Calculated properties

We ran HSE06 on CaIrO3-type MgGeO₃ (-0.5% equibiaxial strain in (100)) and found that its calculated smallest direct gap is 4.824 eV. Measurements on unstrained MgGeO3 (Pbca) find an optical gap of 5.68 eV (polycrystal, 295 K, diffuse reflectance). When MgZn₃S₄ [Amm2] is calculated with DD-r2SCANH, the calculated smallest direct gap is 4.208 eV. In experiments on Zn0.75Mg0.25S (alloy, P63mc), the band gap is 3.95 eV (film, 300 K, optical transmission).